Cd3GaIn2P3Se3 (Cm), at 1 GPa by DFT (PBEsol) -> lowest optical phonon frequency at Γ (imaginary shown as negative) 41.58 1/cm
Al4TaTi2 (I4/mmm) by DFT (PBEsol) -> volume per atom 16.0 Å3/atom
MgTe (F-43m), -2% uniaxial strain along [110] by DSH -> theoretical Eg (direct) 3.647 eV [experiment: unstrained MgTe (F-43m): band gap = 3.5 eV (quoted in the Experimental column of Table 1)]
zinc-blende BeS, at 3 GPa by DFT (PBEsol) -> direction-averaged optical dielectric constant 5.438, long-wavelength index of refraction (isotropic average) 2.332, signed birefringence (nε − nω) 0.000